Computed values

rhombohedral Na3NO3Se (R3c) was studied in MACE-MPA-0 (machine-learned potential), where its cell volume per atom equals 15 Å³ per atom.
Within WC, monoclinic MgTi2N (C2/m) (constrained to the MgZr2N lattice) is found to have a mean density of states in a window of roughly ±0.2 eV centred on E_F of 0.840 states/eV per atom and an average Fermi velocity of 2.474 10⁵ m/s.
Within DFT-LDA, BaSCl (C2/m) is found to have a calculated VBM–CBM gap of 2.1 eV.
monoclinic AuCoS2 (C2/c) was studied in vdW-DF2 (remark: doubtful: it includes the strain energy of another functional's geometry), where its ΔH_f equals -0.3 eV atom⁻¹.
rhombohedral Sc4NiZnAlGa (R3m) was studied in rev-vdW-DF2, where its calculated VBM–CBM gap equals 0.0 eV.
Within HSE06 hybrid DFT, hexagonal SrCuSb (P6_3/mmc) is found to have a calculated minimum direct band gap of 0.959 eV.
triclinic C14H14Cl2N2OHg (P-1) was studied in HSE06+D3, where its cell volume per atom equals 11 Å³ per atom. In the lab, it shows a volume of 11.55 Å³/atom (293 K, diffraction).
Within rVV10, triclinic C7H7ClO4 (P-1) (pressure: 1 GPa) (remark: without LO-TO splitting) is found to have a maximum zone-center phonon frequency (no LO-TO splitting) of 3432 1/cm.
Within rev-vdW-DF2, monoclinic W3MoSe4Te4 (Cm) (+2% [100] uniaxial strain, lateral dimensions fixed) is found to have an E_strained − E_unstrained of 0.989 meV/atom and a longitudinal stress in uniaxial tension (+) or compression (−) of 0.733 GPa.
trigonal Cs2MoI6 (P-3m1) (constrained to the Cs2UI6 lattice) was studied in DFT (PBEsol), where its magnetization M equals 0.2 Bohr magnetons per atom.
SrMg5Pb2O (Cm) was studied in r2SCAN meta-GGA, where its ΔH_f equals -0.7 eV atom⁻¹.
AgCu3S2 (R-3m) (on the lattice of NaCu3S2) was studied in DFT-LDA, where its mean density of states in a window of roughly ±0.2 eV centred on E_F equals 0.097 states/eV per atom.